Computed values

- SrGaSiH (P3m1, #156): PET-MAD-S 1.6 (machine-learned potential) volume 19 Å³ per atom [experiment: volume 19.00 Å³/atom (diffraction)]
- Ta$_5$Al$_6$ (Cmmm, #65): EAM (force field) (remark: doubtful: it relaxed to a cell whose proportions differ from the given one's by over 8%) volume 18 Å³ per atom
- CaZn3Al (I4mm): r2SCAN+D3(BJ) volume 19 Å³ per atom
- ScVO$_4$ (scandium vanadate) (P2/c, #13): r2SCAN+rVV10 volume 10 Å³ per atom [experiment: ScVO4 (I41/amd): volume 11.79 Å³/atom (296 K, diffraction)]